With DFT (r2SCAN), we obtain for a neutral Cu vacancy (next to 12 Cu) in Cu3Ge (P-6m2) (36-atom cell, Cu-rich) (remark: doubtful: it includes the strain energy of another functional's geometry) an energy of formation of 1.2 eV.
With PBE+D3(BJ), we obtain for SrCaPbSnO6 (No. 8) a cell volume per atom of 14 Å^3/atom.
With vdW-DF-C09, we obtain for Ag substituting for Ca (site 1 of 3) in CaZnO2 (No. 156) (1-in-12 replacement) a net spin magnetisation per cell of 1 μ_B and a largest local spin magnetic moment μ_spin of 0.326 μ_B.
Calculations on the (100) surface of CoPdGe (P4/nmm) (7.1 Å film) with DFT (PBEsol) yield a surface energy σ of 1.9 J/m².
With r2SCAN+D3(BJ), we obtain for a (110) film of CdO (about 8 Å thick) (remark: doubtful) an electronic density of states near the Fermi level (within about 0.2 eV) of 0.107 states/eV per atom.
Experimentally, InSe (layered, R3m) has an electron affinity of 4.45 eV (few layers). Calculations on a freestanding sheet of beta-InSe (layer count 1) with HSEsol yield a CBM depth below vacuum of 4.2 eV.
With r2SCAN+rVV10, we obtain for Te substituting for Br in TiOBr (No. 59) (x_Te = 25%) an electronic density of states near the Fermi level (within about 0.4 eV) of 0.589 states/eV per atom.
Calculations on AuInSb (No. 38) with DFT (PBEsol) yield a cell volume per atom of 25 Å^3/atom.
With DFT (LDA), we obtain for a neutral Ge vacancy (site 10 of 10) in SnGe10Si (No. 6) (supercell size: 24 atoms) an electronic density of states near the Fermi level (within about 0.4 eV) of 0.225 states/eV per atom.
Calculations on In2Ga2AlN5 (No. 160) with DFT (LDA) yield a lattice parameter a of 3.059 angstrom and a c of 37.78 angstrom.
Calculations on Ti5Si3 (P63/mcm) with DFT (LDA) yield an electronic density of states near the Fermi level (within about 0.4 eV) of 0.702 states/eV per atom.
Calculations on NaC(110) (No. 142) (4.8 Å thick) with DFT (PBEsol) yield a CBM depth below vacuum of 0.8 eV.
Calculations on a neutral Cl vacancy in a sheet of LuInAsCl (relative to the pure elements, supercell of 36 atoms) with WC (remark: doubtful: it includes the strain energy of another functional's geometry) yield an energy of formation of 4.5 eV.
With DFT (PBEsol), we obtain for ZrV2W3Si3 (No. 38) a cell volume per atom of 15 Å^3/atom.
Calculations on a sheet of Ge2AsP with revPBE yield a ΔE_mix vs. isostructural 2D GeP and 2D GeAs of 4.748 meV per atom.
With PBE+D3(BJ), we obtain for a neutral Hf interstitial in Hf3S5Se (P3m1) (36-atom cell) a maximum host-atom displacement of 0.156 angstrom.
With DFT (r2SCAN), we obtain for a neutral vanadium vacancy in corundum V2O3 (No. 167) (oxygen-rich, 40 atoms/cell) (remark: doubtful: it includes the strain energy of another functional's geometry) an energy of formation of -4.3 eV.
With PET-OMat-S (machine-learned potential), we obtain for Zr substituting for In in In2GaAlO6 (No. 187) (1-in-6 replacement) a substitutional energy of -4.1 eV.
Calculations on a neutral Sc vacancy (site 3 of 3) in Sc3InAlN5 (No. 160) (relative to the pure elements, supercell of 30 atoms) with DFT (PBE) yield an energy of formation of 8.8 eV.
With r2SCAN+D3(BJ), we obtain for a freestanding sheet of Bi2Te3-type In2Te3 (3 layers thick) an electron work function of 5.4 eV.
With DFT (r2SCAN), we obtain for CuAu-ordered GaAlAs2 (No. 115) a bulk modulus of 74 GPa.
Calculations on LiNbS3(11-20) (No. 148) (9.2 Å thick) with SevenNet-l3i5 (machine-learned potential) yield a surface energy σ of 0.2 J/m².
With DFT (PBEsol), we obtain for SrSnMoO6(11-20) (No. 149) (8.0 Å thick) a CBM depth below vacuum of 5.6 eV.
With DFT (PBEsol), we obtain for Bi substituting for Hf (5-fold site) in Hf4N3 (No. 139) (x_Bi = 12.5%) a lattice parameter a of 4.602 angstrom, a c of 9.033 angstrom, an average distance from the dopant site to its 5 nearest neighbors of 2.538 angstrom and a ΔV_atom/V_atom of 5.634 %.
Measurements on ZnTe (F-43m) find a bulk modulus of 50.9 GPa. Calculations on ZnTe with bond-order (force field) yield a bulk modulus of 58 GPa.
With PBE+D3(BJ), we obtain for GaAl3O6(11-20) (No. 148) (7.3 Å thick) a CBM depth below vacuum of 4.3 eV.
With PET-OMat-S (machine-learned potential), we obtain for Ta3Nb3Sn2 (No. 25) a G_VRH of 36.02 GPa and a Young's modulus E in the Hill approximation of 100.5 GPa.
With DFT (LDA), we obtain for Ge substituting for Si in α-SrSi2 (1-in-16 replacement) (remark: doubtful: it includes the strain energy of another functional's geometry) a substitutional energy of -0.1 eV.
Calculations on MgZnGe2O6 (R3) with DFT (PBEsol) yield a harmonic average of the effective mass of holes over crystal directions of 2.192 m_0, a G_VRH of 80.62 GPa, a Young's modulus E in the Hill approximation of 210.0 GPa, an elastic stiffness constant C11 of 353.9 GPa, an elastic stiffness constant C12 of 147.0 GPa and an elastic stiffness constant C13 of 88.22 GPa.
With DFT (PBE), we obtain for InAlSb2(11-20) (No. 160) (4.5 Å thick) a valence band maximum below the vacuum level of 4.8 eV.
When CsCdBr3 (P63/mmc) is measured, the optical gap is 4.1 eV (experimental value quoted from earlier work). With HSE06@PBE, we obtain for CsNiCl3-type CsCdBr3 a calculated energy band gap of 4.0 eV.
With PET-MAD-S 1.6 (machine-learned potential), we obtain for Hf2Zr2AuCu(100) (No. 12) (5.6 Å thick) a surface energy σ of 2.6 J/m².